ordered AlP0.2As0.8 [#1], neutral V_Al (site 3 of 5), supercell size: 30 atoms by PBE (remark: doubtful: the moment doesn't fit the electron count, so bands are partly filled on this k-mesh) => cell spin magnetic moment 1.128 Bohr magnetons, maximum atom-resolved spin moment 0.155 Bohr magnetons
In2Sc5N7 [C2/m] by PET-MAD-S 1.6+D3(BJ) (machine-learned potential) => bulk modulus B 199 GPa
GeO6Ti2 [#5] by HSE06 (remark: doubtful: it includes the strain energy of another functional's geometry) => ΔE_mix vs. P3121 GeO2 and P3121 TiO2 -1.341 meV/atom
Al2NiRu [#123], (110) slab, 4.2 Å thick film by PBEsol => average nearest-neighbor distance ⟨d_NN⟩ 2.467 angstrom, film thickness t from the outermost nuclear positions 2.137 angstrom, smallest interatomic separation 2.445 angstrom
Pt3SSe4Te [#8], I_Se (site 1 of 4), 1-in-12 replacement by r2SCAN+D3(BJ) => unit-cell parameter a 12.43 angstrom, lattice parameter b 3.764 angstrom, cell parameter along the c axis 8.635 angstrom, average nearest-neighbor distance at the 3-coordinate dopant site 2.776 angstrom, change in average atomic volume 3.082 %
luzonite Al0.25Ga0.75As by PBE => enthalpy of formation -0.4 eV per atom
AgCuIn4, (100) film, about 10 Å thick, with Sn for the outermost In by PBEsol => electronic density of states near the Fermi level (within about 0.2 eV) 0.486 states/eV per atom
tetragonal Si2W [#139], (110) slab, 4.5 Å thick film by SevenNet-l3i5 (machine-learned potential) => specific surface energy 1.3 J/m^2
In5P3As2 [I-4m2], Si substituting for In (site 2 of 3), 20% Si by LAK (remark: doubtful) => cell spin magnetic moment 0.333 Bohr magnetons, maximum atom-resolved spin moment 0.099 Bohr magnetons
HfZrN2 [P-6m2], neutral N vacancy, 36-atom cell, from the pure elements by PBE => energy of formation 3.3 eV
CdIn2Se4 [#121] by PBE+D3 => calculated lowest direct bandgap 0.785 eV [expt.: CdIn2Se4 (P-42m): smallest direct gap = 1.72 eV (photocurrent spectral response in a photoelectrochemical cell)]
CuInSTe [#24], Sn_In, Sn doping level: 12.5% by PBE => unit-cell parameter a 5.941 angstrom, lattice parameter b 5.983 angstrom, cell parameter along the c axis 11.93 angstrom, average nearest-neighbor distance at the 4-coordinate dopant site 2.798 angstrom, change in average atomic volume 0.755 %
GeSb2Se2Te2, 2D sheet by PBE (remark: doubtful) => electron affinity 5.4 eV
N3Ti2Zr [#164], neutral H_i, 24-atom simulation cell, with respect to the elemental phases by LDA (remark: doubtful: it includes the strain energy of another functional's geometry) => energy of formation 1.3 eV
ordered PdPtCd4Mg1.5Zn0.5 [#42] by PBE => electronic density of states near the Fermi level (within about 0.4 eV) 0.369 states/eV per atom, ΔE_mix vs. Pmm2 PdPtCd4Zn2 and Pmm2 PdPtCd4Mg2 -2.989 meV/atom
ordered Ge0.5Si0.5O2 [#4], (001) slab, 7.0 Å thick film by PBE+D3(BJ) (remark: doubtful: it includes the strain energy of another functional's geometry) => specific surface energy 1.6 J/m^2